Computed values

## monoclinic CrCl3 (C2/m, no. 12)
RPBE results
lattice constant a: 6.182 Å
lattice constant b: 10.707 Å
lattice constant c: 7.449 Å
cell angle β: 104.47 degrees
observed: a = 5.967, b = 10.332, c = 6.131 Å (single crystal, 293 K, single-crystal X-ray diffraction, on the paper's own axes)

## Na2Zn3(SeO3)4 (C2/c)
B3LYP results
lattice constant a: 12.736 Å
lattice constant b: 6.787 Å
lattice constant c: 14.937 Å
cell angle β: 89.83 degrees

## KAg2SbS4 (I-42m)
HSEsol results
lattice constant a: 6.744 Å
lattice constant c: 8.723 Å
observed: a = 6.886, c = 8.438 Å (diffraction)

## tetragonal CsAuI3 perovskite
r2SCANh results
lattice constant a: 8.373 Å
lattice constant c: 12.273 Å
observed: a = 8.284, c = 12.092 Å (297 K, diffraction)